Computed values

Calculations on Al<sub>5</sub>Cr<sub>4</sub>Fe [No. 123] with PBEsol+SOC yield a net moment of 1.12 μB per atom. With HSE06 hybrid DFT, we obtain for FeOI [P2/c] a net moment of 0.00 μB per atom. With HSE06 hybrid DFT, we obtain for CrN<sub>5</sub>Ti<sub>2</sub>Zr<sub>2</sub> [No. 8] (parallel (FM) spin order) a net moment of 0.25 μB per atom. Calculations on BiCoRh<sub>2</sub> [No. 139] (parallel (FM) spin order) with r2SCAN meta-GGA yield a net moment of 0.57 μB per atom. Calculations on Co<sub>7</sub>Ge<sub>3</sub>Si [No. 187] with r2SCAN meta-GGA yield a net moment of 0.54 μB per atom. With PBEsol+U, we obtain for wolframite-type nickel tungstate (moments alternating up-down-up-down) a net moment of 0.00 μB per atom. In the lab, Fe2Y (Fd-3m) shows a saturation moment per atom of 1 μB (10 K, saturation magnetisation). Calculations on Fe<sub>2</sub>Y [No. 227] with r²SCAN+SOC yield a net moment of 1.21 μB per atom. With HSE06 hybrid DFT, we obtain for IrNi3Cu4 [Cmm2] a net moment of 0.40 μB per atom.